Calculated properties

Crystal  Space group  Case  Functional  Result  experiment
Sn7C  P-43m, no. 215  (001) in-plane biaxial strain of -1.5%  GFN1-xTB (tight binding)  wavenumber of the lowest-lying optical phonon at the Brillouin zone centre (negative if imaginary) -67.59 cm^-1  -
cubic LaAlO3  Pm-3m, no. 221  pressurized to 6 GPa  PBE+D4+SOC  computed minimum vertical band gap 3.601 eV  LaAlO3 (R-3c) at ambient pressure: band gap = 5.6 eV (single crystal, optical measurement)
K3Cu3As2  R-3m, no. 166  (0001) in-plane biaxial strain of +1.5%  DFT (r2SCAN)  out-of-plane strain normal to (0001) -1.097 %  -
ordered In0.5GaAl0.5O3  R3, no. 146  -  DFT-PBEsol  ΔE_f -2.15 eV per atom  -
HfTaAlC  P-3m1, no. 164  -  PET-MAD-S 1.6 (machine-learned potential)  second-order elastic constant C44 138.3 GPa  -
Zn4S2SeTe  P3m1  -  PET-OMat-S (machine-learned potential)  incompressibility 56 GPa  -
InAl6Sb7  R3m, no. 160  at the lattice parameters of InGa6Sb7  RPBE  computed minimum vertical band gap 0.545 eV  -
Ni3Sn4  C2/m, no. 12  pressurized to 3 GPa  DFT (LDA)  density of states within about 0.2 eV of the Fermi energy 0.383 states/eV per atom  -